First-principles data

CsI (Pm3̄m), in the unit cell of TlI | PBE | average nearest-neighbour interatomic distance: 3.706 angstrom | average of the 8 shortest interatomic distances from the Cs site: 3.706 angstrom
TiSnO₃ (Amm2), at a pressure of 2.5 GPa | PBE | V/N: 12.7 Å³ per atom
Na2SrGeS4 (I-42m), +3% uniaxial strain along [001] | HSE06@PBE | calculated smallest valence-to-conduction band gap at the same k-point: 3.591 eV; vs measured: unstrained Na2SrGeS4 (R3c): band gap 3.8 eV (powder, optical absorption edge)
SnGe3SSe3 (Pmm2), at 8 GPa | PET-OMat-S (machine-learned potential) | V/N: 20.9 Å³ per atom
AlCuCoRh (F4̄3m) | PBEsol (remark: without LO-TO splitting) | top zone-centre optical mode: 324 cm-1
ordered Hf₀.₅Ti₀.₅Te₂, sheet | r²SCAN | average nearest-neighbour interatomic distance: 2.814 angstrom | vertical distance between the top and bottom atoms: 3.482 angstrom | unit-cell parameter a: 3.905 angstrom | cell length b: 6.777 angstrom | average of the 3 shortest interatomic distances from the Te site: 2.837 angstrom
LaSVO₆ (C2/c) | r²SCAN | net magnetization: 0.22 μB/atom
ordered Sn₀.₂Si₀.₈C (P3m1) | PBEsol (remark: without LO-TO splitting) | top zone-centre optical mode: 916 cm-1
ordered Mo₀.₅W₀.₅ (P3m1), in the unit cell of TiW | PBEsol | calculated band gap: 0.00 eV
Ga₄O₄TeSe (Cmmm) | r²SCAN | formation enthalpy: -1.01 eV/atom
Sc3Nb3Bi2 (Amm2), at 2 GPa | PBE | V/N: 20.8 Å³ per atom
ordered CoGe₀.₅Si₀.₅ (Pmn2₁) | PBEsol | average DOS within approximately ±0.2 eV of the Fermi level: 0.620 states/eV per atom | spin polarization ratio near the Fermi energy: -19.75 % | largest atomic spin magnetic moment: 0.227 μ_B